Computed values

crystal & space group & system & lab value & functional & computed band gap E$_{g}$ [eV] \\
\hline
LaN$_{2}$ (lanthanum nitride) & C2/c, monoclinic & - & - & GAM & 0.00 \\
PdSe$_{2}$Br$_{2}$Cl$_{4}$ & P-1, triclinic & external pressure of 2 GPa & - & r2SCAN+D3(BJ) & 1.50 \\
SnInCuTe$_{3}$Se & P1, triclinic & - & - & r²SCAN & 0.54 \\
Sr$_{4}$PbTe$_{5}$ (strontium lead telluride) & I4/m, tetragonal & - & - & HSE06 & 2.38 \\
RhPt5 & P2/m & - & - & GGA-PBEsol & 0.00 \\
Cr$_{6}$PdPtN$_{2}$ (chromium palladium platinum nitride) & Fm-3m, cubic & [001], [110] shear strain component = +4.5% & - & optB88-vdW & 0.00 \\
YMgAl$_{4}$ intermetallic & F-43m, cubic & - & - & HSE06 & 0.00 \\
BaAu2SiTe3Se & P1 & - & - & r2SCAN+SOC & 1.01 \\
Zn$_{2}$SnS$_{4}$ (zinc tin sulfide) & I-42m, tetragonal & - & - & LDA & 1.60 \\
ordered Sc$_{0.375}$In$_{0.375}$Al$_{0.25}$N & P2/m, monoclinic & uniaxial strain ∥ [010]: -1% & - & r²SCAN & 2.34 \\
Mo$_{6}$AlSn intermetallic & Pm-3, cubic & - & - & HSE06 & 0.00 \\
rock-salt YN & Fm-3m & - & band gap = 1.5 eV & M08-HX & 3.39 \\
PbTe (lead telluride) & P6$_{3}$/mmc, hexagonal & - & PbTe (cubic, Fm-3m): band gap = 0.31 eV (298 K) & LC-ωPBE+SOC & 3.09 \\
ZrNa$_{2}$Rb$_{2}$S$_{3}$Se & P1, triclinic & at the lattice parameters of Cs$_{2}$Na$_{2}$ZrS$_{3}$Se & - & HSE06 & 3.66 \\
ordered SrSn$_{2}$Sb$_{1.5}$As$_{0.5}$ & Cm, monoclinic & - & - & HSE06 & 0.24 \\
Zr$_{2}$Fe$_{2}$Al intermetallic & Immm, orthorhombic & uniaxial strain ∥ [100]: +3% & - & WC & 0.00 \\
Nb$_{2}$N (niobium nitride) & Pnnm, orthorhombic & - & Nb2N (phase not stated): band gap = 0 eV (a metal, no gap) & HSE06 & 0.00 \\
Al$_{2}$MgGeO$_{6}$ & R3, rhombohedral & at the lattice parameters of MgAl$_{2}$SnO$_{6}$ & - & GGA-PBEsol & 3.66 \\
SrSc$_{2}$TiO$_{6}$ (strontium scandium titanium oxide) & P-3m1, trigonal & - & - & ωB97X & 8.07 \\
RhPt2Cd & C2/m & - & - & HSEsol & 0.00 \\
Hg$_{6}$MgSe$_{5}$Te$_{2}$ & R3m, rhombohedral & under biaxial strain of -2.4% in the (0001) plane, other dimensions fixed & - & HSE06 & 0.00 \\
Ba$_{2}$Pd$_{3}$ intermetallic & Immm, orthorhombic & at the lattice parameters of Sr$_{2}$Pd$_{3}$ & - & HSE06 & 0.00 \\
Ba$_{2}$IrO$_{4}$ (barium iridium oxide) & I4/mmm, tetragonal & (110) plane strained biaxially by +1% & Ba2IrO4 (I4/mmm): band gap = 0.11 eV (film, 295 K, optical absorption edge) & HSE12+SOC & 0.00 \\
BaAgZnIn & R3m & - & - & LDA & 0.00 \\
WPd$_{2}$ intermetallic & Immm, orthorhombic & - & - & GGA-PBEsol & 0.00 \\
CrRh$_{4}$ intermetallic & I4/mmm, tetragonal & - & - & HSE06 & 0.00 \\
ordered Cd$_{0.75}$Zn$_{0.25}$Se$_{0.75}$Te$_{0.25}$ & Pm, monoclinic & - & - & HISS & 1.96 \\
CaPdF$_{6}$ (calcium palladium fluoride) & Fm-3m, cubic & (111) plane strained biaxially by +3% & - & LC-ωPBE & 10.15 \\
intermetallic TaMoRu₃Ag₃ & #187 & on the lattice of TaMoRu3Pt3 & - & GGA-PBEsol & 0.00 \\
InB$_{3}$N$_{4}$ & Cm, monoclinic & under biaxial strain of +1% in the (001) plane, other dimensions fixed & - & evGW@r2SCAN & 1.96 \\
TiPdS2 & P-6m2 & - & - & HSE06 & 0.00 \\
MgGa$_{2}$Se$_{4}$ (magnesium gallium selenide) & P-42m, tetragonal & - & MgGa2Se4 (defect chalcopyrite-like, tetragonal, I-4): band gap = 2.96 eV (powder, 300 K, UV-Vis-NIR diffuse reflectance) & HSE06 & 2.22 \\